At the r²SCAN level, Hf$_{3}$In (#160) shows a heat of formation of -0.08 eV/atom.
According to r2SCAN+rVV10, Be$_{4}$Ga$_{3}$Mn$_{5}$ (#123) has a largest site-resolved magnetic moment of 3.04 μ_B, a saturation magnetisation μ_0M_s of 0.25 T, a magnitude of the spin polarization at the Fermi level of 17 % and a lowest energy among non-FM spin configurations, referenced to FM of -39 meV per magnetic atom.
At the r2SCAN+U level, Fe3GeO6 (P1) shows a calculated density of 5.52 g/cm3 and an energy above the convex hull of competing phases of 27 meV per atom.
At the r2SCAN+rVV10 level, GeMnNi$_{2}$O$_{6}$ (#12) shows a calculated density of 5.73 g/cm3, an energy above the convex hull of competing phases of 184 meV per atom and a cohesion energy of 4.99 eV/atom.
In experiments on TlF (Pma2), the volume is 20.52 Å³/atom (diffraction). At the GGA-PBE level, CsCl-type thallous fluoride shows a mean atomic volume of 20.2 Å^3/atom.
According to DD-RSH-CAM, wurtzite-derived beryllium silicon nitride has a theoretical band gap of 7.51 eV.
According to HSE, C$_{3}$O$_{2}$ (tricarbon dioxide) (#36) has a theoretical E$_{g}$^dir of 2.19 eV.
According to HSE, half-Heusler HfPdSn has a theoretical E$_{g}$^dir of 1.76 eV.
At the r2SCAN+rVV10 level, AgCuO$_{2}$ (#12) shows a calculated density of 7.28 g/cm3, an energy above the convex hull of competing phases of 32 meV per atom and a cohesion energy of 3.77 eV/atom.
According to HSE, chalcopyrite BeP$_{2}$Sn has a theoretical band gap of 1.65 eV.
At the HSE level, AgCs$_{2}$F$_{6}$Ni (#123) shows a theoretical band gap of 1.01 eV.
According to r2SCAN+rVV10, Ba$_{2}$P$_{2}$S$_{5}$Te (#2) has a weight loss as sulfur in the first decomposition step of 2.6 %.
At the GGA-PBE level, monoclinic lithium barium orthophosphate shows a heat of formation of -2.70 eV/atom.
According to r2SCAN+U, Ba2GeMoO6 (Fm-3m) has a total magnetic moment per atom of 0.00 μB per atom.
According to r2SCAN+U, Cr2VO6 (Pna21) has an energy above the convex hull of competing phases of 29 meV per atom.
According to r²SCAN, Co$_{2}$Li$_{3}$O$_{6}$Ru (#12) has a calculated density of 5.47 g/cm3, an energy above the convex hull of competing phases of 59 meV per atom and a cohesion energy of 4.74 eV/atom.
Experimentally, BrO2U (Cmcm) has a volume of 20.63 Å³/atom (diffraction). According to r2SCAN+rVV10, BrO$_{2}$U (#63) has a mean atomic volume of 20.7 Å^3/atom.
At the GGA-PBE level, Ta4Co2Cu3Al3 (Amm2) shows a mean atomic volume of 14.1 Å^3/atom.
At the GGA-PBEsol level, AcNpO$_{4}$ (#14) shows a heat of formation of -3.18 eV/atom.
According to harmonic phonons (r2SCAN+rVV10, with PBE+U's Born charges), AlMn$_{2}$O$_{6}$Rb (#162) has a min. optical phonon freq. at Γ (DFT-r2SCAN, neg. if imag.) of 43 cm-1, a highest optical phonon frequency at the Gamma point calculated with r2SCAN without LO/TO splitting of 675 cm-1, a lowest r2SCAN phonon frequency at zone-boundary points q = G/2 (negative if imaginary) of 24 cm-1, a largest-magnitude imaginary frequency in the r2SCAN phonon spectrum (shown as negative, 0 if none) of 0 cm-1, a maximum phonon frequency (r2SCAN) of 715 cm-1 and a mean phonon wavenumber at the r²SCAN level of 421 cm-1.
Experiment gives AsKMn (P4/nmm) an ordered moment of 4.03 μB (for Mn, at 14 K, by neutron diffraction). At the GGA-PBE level, AsKMn (#129) shows a largest site-resolved magnetic moment of 3.63 μ_B, a saturation magnetisation μ_0M_s of 0.00 T and a lowest energy among non-FM spin configurations, referenced to FM of -320.9 meV per magnetic atom.
According to r2SCAN+U+rVV10, AlMoSCl4 (P4/n) has a mean atomic volume of 22.2 Å^3/atom.
At the r2SCAN+U level, CuNiO$_{2}$ (#12) shows a calculated density of 6.65 g/cm3 and an energy above the convex hull of competing phases of 24 meV per atom.
At the r2SCAN+rVV10 level, BaP$_{2}$S$_{4}$Si$_{3}$ (#4) shows a calculated density of 3.08 g/cm3, an energy above the convex hull of competing phases of 74 meV per atom and a cohesion energy of 4.51 eV/atom.